DFT results

| Compound | Symmetry | Case | Theory | Remark | Result | experiment |
|---|---|---|---|---|---|---|
| TiSiC<sub>2</sub> | No. 160 | - | r2SCAN | doubtful: it includes the strain energy of another functional's geometry | E<sub>form</sub> -0.21 eV/atom | - |
| half-Heusler HfPtGe | - | - | AM05 | - | CBM effective mass 1.01 m_e | - |
| ordered Sc<sub>0.5</sub>In<sub>0.5</sub>N | No. 166 | -1.2% biaxial strain parallel to (10-10) | PBEsol | - | calculated smallest direct gap 2.625 eV | - |
| ZnO | No. 216 | +2% biaxial strain parallel to (111) | GW (G0W0 from PBE) | - | calculated smallest direct gap 1.674 eV | unstrained ZnO (zinc blende, F-43m): band gap 3.27 eV |
| half-Heusler NbFeBi | - | - | PBEsol | - | E<sub>form</sub> -0.02 eV/atom | - |
| CaF2-type CoSi<sub>2</sub> | - | pressure: 10 GPa | vdW-DF-cx | - | D(E) averaged from about 0.2 eV below to about 0.2 eV above E<sub>F</sub> 0.329 states/eV per atom; mean carrier speed at the Fermi energy 7.679 10⁵ m/s | - |
| body-centered cubic V | - | - | LAK | - | volume per atom 14.0 Å3/atom | volume 13.86 Å³/atom (diffraction) |
| rhombohedral Al4C3 | R-3m | +1% biaxial strain in the (0001) plane, other dimensions held | PBEsol | - | average nearest-neighbour interatomic distance 1.975 angstrom; shortest center-to-vertex distance in the Al coordination polyhedron 1.923 angstrom; d<sub>max</sub> from Al to its first coordination shell 2.186 angstrom | - |
| Rb<sub>3</sub>As | No. 194 | - | PBEsol | - | calculated energy gap 0.00 eV | - |
| PdHg<sub>2</sub> | No. 123 | - | LDA | - | elastic stiffness c13 96.63 GPa; elastic stiffness c33 173.4 GPa; elastic stiffness c44 43.83 GPa; VRH Poisson's ratio 0.369; longitudinal wave velocity of the polycrystalline aggregate 3.236 km/s; polycrystalline shear wave velocity 1.474 km/s | - |
| Cu | Fm-3m | - | RPBE | - | calculated energy gap 0.00 eV | band gap 0 eV (a metal, no gap) |
| w-BN | P63mc | -1% biaxial strain in the (10-10) plane | PET-OMat-S (machine-learned potential) | - | volume per atom 5.9 Å3/atom | unstrained BN (F-43m): volume 5.91 Å³/atom (diffraction) |